Simulation summary

r²SCAN+rVV10 predicts that P (P-3m1) (for T = 300 K) has a phononic part of the thermal conductivity for heat flow along the crystallographic a axis of 120 W/(m·K), a b-axis lattice thermal conductivity of 120 W/(m·K) and a c-axis lattice thermal conductivity of 7.2 W/(m·K). When P (Cmce) is measured, the thermal conductivity is 28 W/(m K) (along c, 300 K, beam-offset time-domain thermoreflectance). When P (white phosphorus, I-43m) is measured, the thermal conductivity is 0.235 W/(m K) (300 K). r²SCAN + spin-orbit coupling gives negative charge carriers (e⁻) in CaAg6F8 (R-3) (remark: The undoped crystal's own electrons and holes change the coefficient by 10 μV/K or more up to 10¹⁸ per cm³ at 900 K, and the second set's often at heavier doping and lower temperature too. Those values hang on the gap, and on giving electrons and holes the same relaxation time. r2SCAN usually makes a gap too narrow. HSE06 gives these bands a gap of 2.36 eV) a peak τ-scaled power factor σS²/τ at 300 K of 3.0 ×10¹⁰ W/(m K² s), a peak τ-scaled power factor σS²/τ at 600 K of 8.4 ×10¹⁰ W/(m K² s) and a peak τ-scaled power factor σS²/τ at 900 K of 15 ×10¹⁰ W/(m K² s). r²SCAN + spin-orbit coupling gives AgZn2GaTe4 (I-42m) a Seebeck coefficient at zero doping and 600 K with 1/τ(E) ∝ DOS(E) of -880 uV/K and a Seebeck coefficient at zero doping and 900 K with 1/τ(E) ∝ DOS(E) of -586 uV/K. r²SCAN+U predicts that ZnNiMnF6 (P-31c) has a mean on-site force constant Φii of Zn of 184 N/m, a mean on-site force constant Φii of Ni of 245 N/m, a mean on-site force constant Φii of Mn of 143 N/m and a mean on-site force constant Φii of F of 110 N/m.